How well do first-principles methods describe C7H8BrCuNO (P-1)?

Volume. Experiment gives 10.66 Å³/atom (150 K, diffraction). Calculations give 10.17 Å³/atom with r2SCAN+rVV10.